Simulation summary

With DFT (r2SCAN), we obtain for Ti8C4Bi in C2/m a bulk modulus of 151 GPa.

Calculations on Zn2CuLi4Ge2C6 in P-3m1 with DFT (r2SCAN) yield a density of 3.74 g/cm³, a cohesive energy of 4.58 eV/atom and a states at Fermi level of 0.147 per eV per atom.

With DFT (r2SCAN), we obtain for lithium cyanamide in I4/mmm a volume of 11.6 Å³/atom. In the lab, it shows a volume of 11.78 Å³/atom (diffraction).

With HSE06+D3, we obtain for niobium trisulfide-I a net moment of 0.00 μB/atom.

Calculations on Be2Co2B in P-3m1 with DFT-PBEsol yield a net moment of 0.00 μB/atom.

Calculations on chalcopyrite AgTlS2 with r2SCANh yield a calculated least direct gap of 0.38 eV, a density of 6.11 g/cm³ and an energy above competing phases of -5 meV/atom.

Calculations on Zr2ScN3 in Immm with isotropic Eliashberg theory in r2SCAN yield a superconducting temperature by isotropic Eliashberg theory of 3.0 K.

Calculations on ordered Zn2Ga0.5Al0.5 in P-3m1 with DFT (r2SCAN) yield a shear modulus of 29.6 GPa and a Young's modulus of 79.6 GPa.

With hybrid DFT (HSE06), we obtain for ordered K0.5Na0.5AlSb4 in P2_1/m a calculated band gap of 0.69 eV.

With DFT (r2SCAN), we obtain for YGe2Si6O in R-3m a density of 3.54 g/cm³, an energy above competing phases of 6 meV/atom and a cohesive energy of 4.98 eV/atom.

With DD-r2SCANH with spin-orbit coupling, we obtain for KNbO3 in Cc a calculated band gap of 5.71 eV.

Calculations on Cu5Te4 in Pmm2 (start: r²SCAN) with G0W0 from r2SCAN yield a lifetime of electrons at 2 eV by G0W0 of 17.0 fs, an inelastic mean free path of electrons at 2 eV by G0W0 of 6.8 nm, a lifetime of holes at 2 eV by G0W0 of 4.3 fs, an inelastic mean free path of holes at 2 eV by G0W0 of 0.7 nm and an inelastic mean free path of electrons at 5 eV by G0W0 of 1.0 nm.

Calculations on BiB2S4 in P4/nnc with DFT (r2SCAN) yield a density of 4.29 g/cm³, an energy above competing phases of -7 meV/atom and a cohesive energy of 4.26 eV/atom.

Calculations on Ga9Sb13 in Amm2 with r2SCAN+rVV10 yield a volume of 30.0 Å³/atom.

With hybrid DFT (HSE06), we obtain for Al2Zr3O12B2 in R-3 a calculated band gap of 4.80 eV.

Calculations on the (001) surface of BaV2O6 in C2/m with r2SCAN+rVV10 (remark: perhaps lowered by a distortion) yield a surface energy of 1.67 J/m2.